First-principles data

We ran PBE+U on Co3MnSiO7 (space group #173) and found that its highest spin magnetic moment among all atomic sites is 2.950 μB.

When NbWSe4 (space group P-6m2) (-3.6% biaxial strain in the (0001) plane, other dimensions held) is calculated with GFN1-xTB (tight binding) (remark: without LO-TO splitting), the highest Γ-point phonon frequency is 309 cm⁻¹.

We ran DFT (PBEsol) on Sn3SO6 (space group #11) and found that its calculated band-gap energy is 2.22 eV.

We ran LDA+SOC on Ga3P2As (space group P3m1) (+1.6% biaxial strain in the (0001) plane, other dimensions held) and found that its effective mass of electrons is 0.06 mₑ.

When Zr3W2Si3 (space group P63/mcm) is calculated with DFT (PBEsol), the a-axis lattice constant is 7.668 angstrom, the c-axis length is 5.231 angstrom, the density ρ is 9.047 g/cc and the nearest-neighbor distance averaged over all atoms is 2.662 angstrom.

We ran DFT (PBEsol) on Cs3RbLi2In2I12 (space group R3m) and found that its hole eff. mass (directional harmonic avg.) is 0.835 mₑ.

When Si8C7Ge (space group #6) ((001) in-plane biaxial strain of +1%) is calculated with PET-OMAD-S (machine-learned potential), the ΔE vs. the undeformed cell is 3.290 meV atom⁻¹ and the mean in-plane stress σ_∥ (positive = tensile) is 4.473 GPa.

We ran rigid-ion Morse (force field) on BaCaSn2O6 (space group #99) and found that its cell volume per atom is 13.5 Å³/atom.

When Ta3VO10 (space group Amm2) (-1.6% biaxial strain in the (001) plane) is calculated with r2SCAN meta-GGA (remark: doubtful), the effective mass of electrons is 1.70 mₑ.

When ordered Ge0.5Si0.5O2 (space group #216) (under 1.5 GPa) is calculated with GW (G₀W₀@LDA), the calculated smallest valence-to-conduction band gap at the same k-point is 7.768 eV.

We ran PBE+D3(BJ) on AgAuO (space group #67) (uniaxial strain ∥ [100]: +1.6%) and found that its calculated band-gap energy is 0.49 eV.

Experiment gives Cd (hcp, P63/mmc) a bulk modulus of 46.7 GPa. When fcc Cd is calculated with PBE+SOC, the compression modulus is 49 GPa.

We ran PET-MAD-S 1.6 (machine-learned potential) on TaTiMo2 (space group #10) and found that its formation energy from the elements is -0.10 eV atom⁻¹.

When Ga3PAs2 (space group #186) is calculated with DFT (PBEsol), the formation energy from the elements is -0.32 eV atom⁻¹.

We ran DFT (PBEsol) on AgBiOTe (space group #129) and found that its cell volume per atom is 20.5 Å³/atom.

Experiment gives unstrained PbTiO3 (P4mm) a volume of 12.63 Å³/atom (diffraction). We ran DFT (PBE) on PbTiO3 (space group #38) ((001) in-plane biaxial strain of +2%) and found that its cell volume per atom is 13.4 Å³/atom.

In experiments on unstrained CoSi2 (Fm-3m), the volume is 12.87 Å³/atom (diffraction). When fluorite-type CoSi2 (space group #225) ((001) in-plane biaxial strain of +0.8%) is calculated with rev-vdW-DF2, the cell volume per atom is 12.9 Å³/atom.

Measurements on unstrained ZnSe (F-43m) find a refractive index of 2.61 (at 600 nm). Measurements on unstrained ZnSe (cubic, F-43m) find an electronic permittivity of 5.9. When zinc-blende ZnSe (space group F-43m) (-1% uniaxial strain along [111]) is calculated with DFT (PBEsol) (remark: doubtful), the one-third of the trace of the high-frequency dielectric tensor is 7.423 and the static refractive index n(0) averaged over directions is 2.724.

Experimentally, unstrained HfO2 (phase not stated) has a band gap of 5.8 eV. When HfO2 (space group #136) (with the lattice vectors of TiO2) is calculated with HSE06 hybrid DFT, the calculated band-gap energy is 5.90 eV.

When RuFeCTe (space group #31) is calculated with DFT (PBEsol), the formation energy from the elements is 0.42 eV atom⁻¹.

When Co9Cu5 (space group P3m1) (-1.6% biaxial strain in the (0001) plane) is calculated with PET-OMat-S (machine-learned potential), the ΔE vs. the undeformed cell is 7.162 meV atom⁻¹ and the mean in-plane stress σ_∥ (positive = tensile) is -6.611 GPa.

In the lab, unstrained BaN2 (C2/c) shows a volume of 18.39 Å³/atom (295 K, diffraction). We ran r2SCAN meta-GGA on BaN2 (space group #15) (uniaxial strain ∥ [100]: -3.6%) and found that its cell volume per atom is 18.3 Å³/atom.

We ran r2SCAN meta-GGA on ZnCuO2 (space group #123) and found that its cell volume per atom is 9.4 Å³/atom.

When a sheet of TiSnF8 (-2% biaxial strain in its plane) is calculated with optB86b-vdW, the IP is 10.85 eV.